Benchmark for Ho2CuGe4O12 (P-1)

Volume. In the lab it is 13.06 Å³/atom (diffraction). Calculations give 13.08 Å³/atom with r2SCAN+U, 12.94 Å³/atom with r2SCAN+rVV10, 13.07 Å³/atom with r2SCAN and 13.62 Å³/atom with PBE.